DFT results

Within r²SCAN, Ni3SiH in P4/mbm is found to have a cell volume per atom of 8.9 Å³/atom.
CsSn2O3F3 in F222 was studied in r²SCAN, where its magnetic moment per atom equals 0.00 μB/atom.
K3Fe2O3(PO4) in Cm was studied in GGA-PBE, where its cell volume per atom equals 17.2 Å³/atom.
Within HSEsol, cesium hexachlorogermanate in Fm-3m is found to have a computed energy band gap of 3.68 eV.
Cs2MgMn4Sb4 in Amm2 was studied in r²SCAN, where its mass density equals 4.82 g cm⁻³, its E_hull (compound itself excluded from the hull) equals 18 meV atom⁻¹, its cohesive energy (E_coh) equals 2.80 eV atom⁻¹ and its D(EF) equals 0.03 per eV per atom.
Within r²SCAN, Ba3Pd2O5 in Immm is found to have a ΔEf of -2.02 eV atom⁻¹.
LiAgCo2O4 in P63/mmc was studied in r2SCAN+U (remark: without LO-TO splitting), where its highest-frequency Γ mode without LO–TO splitting equals 710 1/cm.
Within r²SCAN, Sc2Pt2In in P3m1 is found to have a magnetic moment per atom of 0.00 μB/atom.
Within r2SCAN+rVV10, NaCaFe4P4 in P4/mmm (ISPIN = 1) is found to have a ΔEf of -0.57 eV atom⁻¹.
MnFeGaO4 in Imma was studied in r²SCAN, where its largest atomic magnetic moment equals 3.87 μB, its saturation magnetic polarisation Js equals 0.00 T and its min(E_non-FM) − EFM equals -203 meV per magnetic atom. Experimentally, MnFeGaO4 (spinel, Fd-3m) has a saturation moment per atom of 0.119 μB (quenched).
Within r2SCAN+U+rVV10 fit to orders, Fe3Cl8 in P3121 (transition: Néel) is found to have a Weiss constant from a fit to ordered spin states of -45 K.
anatase-type stannic oxide was studied in HSE06, where its computed direct band gap equals 3.95 eV, its mass density equals 6.17 g cm⁻³ and its E_hull (compound itself excluded from the hull) equals 66 meV atom⁻¹. Experiment gives SnO2 (P42/mnm) a band gap of 3.6 eV (bulk). Experiment gives SnO2 (cassiterite, P42/mnm) a density of 6.99 g/cm³ (gem-quality mineral).
C3H4SeS in P-1 was studied in PBE+D3, where its magnetic moment per atom equals 0.00 μB/atom.
Within r²SCAN, LaZnGa in Pnma is found to have a B0 of 58 GPa.
Within HSE06, AcSCl in R-3m is found to have a computed energy band gap of 4.35 eV.
ScVWO7 in P31c was studied in r²SCAN, where its mass density equals 3.33 g cm⁻³, its E_hull (compound itself excluded from the hull) equals 33 meV atom⁻¹ and its cohesive energy (E_coh) equals 6.43 eV atom⁻¹.
Within G0W0 from r2SCAN, Mg3PN in Pm-3m is found to have a computed Eg,dir − Eg (G0W0, no excitonic effects) of 0.00 eV.
AgPd2SnSe4 in R-3m was studied in r²SCAN, where its B0 equals 81 GPa.
Within HSEsol, Li2MgSnSe4 in I-4 is found to have a magnetic moment per atom of 0.00 μB/atom.
Nb2RuB2 in P4/mnc was studied in r²SCAN, where its ΔEf equals -0.69 eV atom⁻¹.
Within r2SCAN+rVV10, K4CrSe2Cl3 in P3m1 is found to have a mass density of 2.96 g cm⁻³, an E_hull (compound itself excluded from the hull) of 48 meV atom⁻¹ and a cohesive energy (E_coh) of 3.45 eV atom⁻¹.
Within r²SCAN, Yb3Au4 in R-3 is found to have a mass density of 13.85 g cm⁻³, an E_hull (compound itself excluded from the hull) of -19 meV atom⁻¹, a cohesive energy (E_coh) of 3.73 eV atom⁻¹ and a D(EF) of 0.69 per eV per atom.
PoO2 in Fm-3m was studied in r2SCAN+rVV10, where its cell volume per atom equals 13.4 Å³/atom. Experimentally, it has a volume of 15.33 Å³/atom (diffraction).
Within r2SCAN+rVV10, Mg3MnSe4 in P-4m2 is found to have a computed energy band gap of 2.92 eV.
TlMnO3 in Pnma was studied in r2SCAN+U, where its cell volume per atom equals 11.4 Å³/atom.
Within r²SCAN, SrCaOs4As4 in Cmmm is found to have a ΔEf of -0.38 eV atom⁻¹.
HeFe2F6 in Fm-3m was studied in HSE06, where its computed energy band gap equals 5.57 eV.
RbCrI3 in P-1 was studied in r2SCAN+rVV10, where its computed direct band gap equals 0.98 eV.
Zr5SnSb3 in Amm2 was studied in r²SCAN, where its mass density equals 7.79 g cm⁻³, its E_hull (compound itself excluded from the hull) equals 36 meV atom⁻¹, its cohesive energy (E_coh) equals 5.13 eV atom⁻¹ and its D(EF) equals 0.60 per eV per atom.
Within GGA-PBE, orthorhombic distrontium silicide in Pnma is found to have a cell volume per atom of 33.5 Å³/atom. When it is measured, the volume is 33.35 Å³/atom (diffraction).
Within r²SCAN, Li4Mg4Ge3 in P-3m1 is found to have a mass density of 2.92 g cm⁻³, an E_hull (compound itself excluded from the hull) of 12 meV atom⁻¹, a cohesive energy (E_coh) of 2.62 eV atom⁻¹ and a D(EF) of 0.05 per eV per atom.
Within r2SCAN+rVV10, W2Mo2O11Cl2 in C2 is found to have a magnetic moment per atom of 0.00 μB/atom.